BeCdZn2S4 [R3m]; optB88-vdW; mean electron mass 0.20 electron masses
PtB [Cmcm]; HISS; volume 10.5 Å³ per atom [measured: PtB (P63/mmc): volume 9.91 Å³/atom (diffraction)]
ZrSnO4 [I-4m2]; DFT (r2SCAN); volume 14.1 Å³ per atom
Mo5W4 [P-3m1]; DFT (r2SCAN); resistivity from phonons at 300 K (in the basal plane) 6.377 μΩ cm; resistivity from phonons at 300 K (along c) 6.097 μΩ cm; electron-phonon coupling constant λ 0.335; electrons' mean free path at 300 K 14.44 nm
Ba6Sn2PbGe3 [C2]; HISS; density of states within about 0.4 eV of the Fermi level 0.274 states/eV per atom
La4Au2Zn3Ag3 [Fmm2]; r2SCAN+SOC; density of states within about 0.4 eV of the Fermi level 0.694 states/eV per atom
ScTaO4 [Cmmm]; HISS; calculated band gap 5.10 eV
SnC [P4_2/mnm], +1% strain along [001], no Poisson relaxation; r2SCAN+D3(BJ)-ATM (remark: doubtful); static permittivity 12.6
YLuCu2Te4 [P2/m]; optB88-vdW (remark: without LO-TO splitting); top optical phonon 179 cm⁻¹
LaHfSbO6 [P312]; DFT (r2SCAN) (remark: without LO-TO splitting); top optical phonon 660 cm⁻¹
MgLa2Zn [Fm-3m]; DFT (PBEsol); lattice constant a 7.581 Å; density 5.602 g/cm³; mean distance to the nearest neighbour 3.283 Å
Sc3GaAlN5 [R3m], -1.5% uniaxial strain along [0001]; hybrid DFT (HSE06); calculated smallest direct gap 3.726 eV